How well do first-principles methods describe hematite (Fe2O3)?

C11. Calculations give 371 GPa with HSE06, 389 GPa with HSEsol, 360 GPa with r2SCAN+U, 284 GPa with PBEsol, 282 GPa with PBE, 372 GPa with PBE0, 379 GPa with HSE06+D3, 351 GPa with r2SCAN, 447 GPa with LDA, 292 GPa with vdW-DF-cx, 267 GPa with BLYP, 354 GPa with r2SCAN+D3, 292 GPa with optB86b-vdW and 348 GPa with B3LYP. In the lab it is 355.9 GPa (single crystal, 298 K, ultrasonic).

C66. Calculations give 121 GPa with LDA, 92.6 GPa with r2SCAN+rVV10, 77.5 GPa with rev-vdW-DF2, 92.7 GPa with r2SCAN+D4, 97.4 GPa with PBE0, 97.5 GPa with HSE06, 77.9 GPa with vdW-DF3-opt2, 92.7 GPa with r2SCAN+D3, 101 GPa with HSEsol, 117 GPa with MS2, 80 GPa with revTPSS, 77.7 GPa with PBEsol, 91.9 GPa with r2SCAN and 67.2 GPa with vdW-DF2. Measurements give 93.5 GPa (hematite, single crystal).

Transverse speed of sound. Calculations give 4.21 km/s with r2SCAN+U. Experiment gives 4320 m/s, or 4.32 km/s (hematite, isotropic average, natural mineral), 4.16 km/s (isotropic average), 4.233 km/s (hematite) and 4020 m/s, or 4.02 km/s (hematite, sample density 5.007 g/cm3).

Shear modulus. Calculations give 94.5 GPa with r2SCANh, 85.3 GPa with B3LYP, 94 GPa with HSE06, 71.6 GPa with PBE+D3, 75 GPa with PBEsol, 104 GPa with r2SCAN0, 125 GPa with LDA, 88.6 GPa with r2SCAN+D4, 87 GPa with r2SCAN, 94 GPa with r2SCAN+U+rVV10, 93.9 GPa with PBE0, 68.4 GPa with PBE, 88.6 GPa with r2SCAN+D3 and 131 GPa with MS2. Measurements give 94 GPa (hematite), 91 GPa (hematite, 298 K, isotropic average) and 92.8 GPa (hematite, 298 K).

Debye temperature. Calculations give 648 K with r2SCAN+U. In the lab it is 660 K (calorimetric, low-temperature limit).

Poisson's ratio. Calculations give 0.32 with PBE+D3, 0.319 with r2SCAN+rVV10, 0.314 with PBE0, 0.311 with PBEsol, 0.307 with AM05, 0.32 with LDA, 0.318 with r2SCAN+D3, 0.313 with HSE06+D3, 0.315 with optB86b-vdW, 0.313 with HSE06, 0.323 with PBE, 0.319 with revTPSS, 0.317 with optB88-vdW and 0.327 with BLYP. In the lab it is 0.308 (hematite, polycrystal, 298 K, ultrasonic interferometry), 0.318 (hematite, sample density 5.007 g/cm3, from sound velocities) and 0.28 (hematite).

Formation energy. Calculations give -1.277 eV/atom with PBE, -1.309 eV/atom with PBEsol, -1.766 eV/atom with HSE06+D3, -1.766 eV/atom with PBE0, -1.749 eV/atom with r2SCAN+D4, -1.688 eV/atom with r2SCAN, -1.209 eV/atom with revPBE+D3, -1.449 eV/atom with rVV10, -1.622 eV/atom with MS2, -1.758 eV/atom with HSE06, -1.536 eV/atom with LDA, -1.162 eV/atom with RPBE, -1.456 eV/atom with vdW-DF3-opt2 and -1.702 eV/atom with r2SCAN+D3. Measurements give -824.2 kJ/mol, or -1.708 eV/atom (formation enthalpy, haematite, 298.15 K), -196.5 kcal/mol, or -1.7042 eV/atom (formation enthalpy, α, 298 K) and -823 kJ/mol, or -1.71 eV/atom (formation enthalpy, 298 K).

Electronic dielectric constant. Calculations give 8.91 with PBEsol+U, 6.1 with HSE06, 6.1 with HSE06, on the structure from r2SCAN+U, 6.39 with r2SCAN+U with independent particles and r2SCAN+U's gap and 5.58 with r2SCAN+U shifted to the HSE06 gap. Experiment gives 7 (α, in the basal plane, 298 K, infrared-active phonon modes) and 6.7 (single crystal, along c, infrared reflectivity).

Highest zone-center phonon (calculated without LO-TO splitting). Calculations give 661 cm⁻¹ with r2SCAN+U and 633 cm⁻¹ with PBEsol+U. In the lab it is 614 cm⁻¹ (corundum-type alpha, powder, Raman).

Grüneisen parameter at 300 K. Calculations give 1.53 with r2SCAN, quasi-harmonic to first order. In the lab it is 1.99 (α) and 1.91 (hematite).